crystal; space group; case; theory; remark; calculated energy band gap [eV]; observed
NbMoSeTe3; P3m1; ε_biax = +3% in the (0001) plane; HSE06; -; 0.00; -
ScMnCo4; F-43m; using the YMnCo4 cell parameters; PBEsol; -; 0.00; -
Zr2PtS4Se2; P3m1; -; rVV10; -; 0.26; -
MgB2SiN4; I-42m; -; HSE06; -; 4.29; -
Ag4Li2InGa; Cmmm; on the lattice of Ag4Zn2InGa; HSE06; -; 0.00; -
KNa2ZnH5; Immm; -1.5% biaxial strain in the (001) plane, other dimensions held; B3PW91; -; 2.33; -
NbCo5; F-43m; at 6 GPa; HSE06; -; 0.00; -
Sc2Mn3Sn; C2/m; -; HISS; -; 0.00; -
BaYCuSe3; Cmcm; ε_biax = -1% in the (001) plane; HSE06; -; 1.76; -
Pd2CuAl; Fmmm; -; HISS; -; 0.00; -
LiIrS2; R-3m; -; vdW-DF3-opt1; -; 1.00; -
LaRuC2; Amm2; using the LaCoC2 cell parameters; HSE06; -; 0.00; -
ordered Cd0.75Zn0.25S0.75Se0.25; Pm; -; CAM-B3LYP+SOC; -; 4.52; -
Fe9ZnCd2; Cmmm; -; rev-vdW-DF2; doubtful; 0.00; -
ordered NaAgCl1.5Br0.5; P4/mmm; -; r2SCAN-L; -; 1.46; -
AlHBr; C2/m; on the lattice of InHBr; HSE06; -; 2.26; -
MgTiN2; R-3m; -; r2SCANh; -; 1.26; -
Ta2Nb3W; Cm; -; optPBE-vdW; -; 0.00; -
CaInO2Br; C2/m; -; PBEsol+D3(BJ); -; 2.65; -
YWN3; Pmc2_1; -; r2SCAN; -; 1.91; -
InBiS3; Cmc21; -; DD-r2SCANH+SOC; -; 1.91; InBiS3 (Pnma): band gap 1.3 eV (film, 500 nm, optical absorption)
ordered Zn0.5Cd1.5As2O7; C2; -; HSE06; -; 3.84; -
CsRbLiRhBr6; P3m1; +1.5% biaxial strain in the (11-20) plane; B3PW91; -; 3.29; -
BaMgPt2Al; I-4m2; -; HSE06; -; 0.00; -